Computed values

Compound, Space group, Case, measured, Theory, Remark, Volume [Å³/atom]
trigonal C5PtSi5Sn, P3m1, +0.8% axial strain in the [1-100] direction, -, DFT-PBEsol, -, 12.4
tetragonal InSi, I-4m2, -, -, PW91, -, 22.1
ZrSiC2, P3m1, -, -, MACE-MPA-0 (machine-learned potential), -, 13.5
tetragonal Br6Cs2PbSn, P4/mmm, under biaxial strain of -1.2% in the (110) plane, -, PET-OMat-S (machine-learned potential), -, 41.7
cubic AlCu, Pm-3m, at 8 gigapascals, AlCu (C2/m) at ambient pressure: volume 14.03 Å³/atom (diffraction), AM05, -, 12.3
A15 V3Ga, Pm-3n, +2% biaxial strain in the (001) plane, -, PET-OMat-S (machine-learned potential), -, 13.9
rhombohedral InN4Y3, R-3m, under biaxial strain of -2.4% in the (0001) plane, -, PET-OMat-S+D3(BJ) (machine-learned potential), -, 13.5
L10 GaTi, P4/mmm, -, -, PET-OMAD-S (machine-learned potential), -, 15.1
w-InN, -, +2.4% axial strain in the [0001] direction, unstrained InN (P63mc): volume 15.39 Å³/atom (diffraction), SevenNet-0 (machine-learned potential), -, 16.3
orthorhombic CrO4W, Cmmm, -, -, DFT-PBE, doubtful: the cell's symmetry or starting geometry may have kept it from a lower structure, 10.7
trigonal C2Mo3N4Ti3, P-3m1, -, -, DFT-PBEsol, -, 9.9
tetragonal SSiZr, P4/nmm, -0.8% axial strain in the [100] direction, unstrained SSiZr (P4/nmm): volume 16.95 Å³/atom (diffraction), PET-MAD-S 1.6 (machine-learned potential), -, 17.0
rhombohedral AsIn8P7, R3, -3.6% axial strain in the [0001] direction, -, DFT (r2SCAN), -, 23.5
tetragonal HfRu4Si4Ti, P4/mmm, -, -, DFT (r2SCAN), -, 15.2
InAu2Sn, F-43m, -, -, MACE-MPA-0 (machine-learned potential), -, 22.0
tetragonal HfO8Zr3, P-42m, under biaxial strain of -3% in the (110) plane, -, r²SCAN+D3(BJ), -, 10.9
orthorhombic CCu3Se, Pmmm, -, -, DFT-PBE, -, 13.9
galena (PbS), Fm-3m, -, "volume 25.86 Å³/atom (120 K, diffraction)", PET-OMat-S (machine-learned potential), -, 27.0
CaLa2FeO6, R-3, -, -, DFT-PBEsol, -, 12.6
monoclinic C4Si3Ta, Pm, at 3 gigapascals, -, DFT-PBEsol, -, 11.7
1T-Se2Sn, P-3m1, under biaxial strain of -1% in the (0001) plane, unstrained Se2Sn (P-3m1): volume 25.73 Å³/atom (diffraction), MACE-MPA-0+D3(BJ) (machine-learned potential), -, 25.4
tetragonal BiCa4Sn, P4mm, -, -, PET-MAD-S 1.6 (machine-learned potential), -, 33.2
BaMgTe2O7, Ama2, +3% uniaxial strain along [100], "unstrained BaMgTe2O7 (Ama2): volume 14.04 Å³/atom (296 K, diffraction)", DFT-PBE, -, 14.9
bcc Sr, -, under biaxial strain of +0.8% in the (001) plane, unstrained Sr (Fm-3m): volume 56.32 Å³/atom (diffraction), PET-MAD-S 1.6 (machine-learned potential), -, 55.8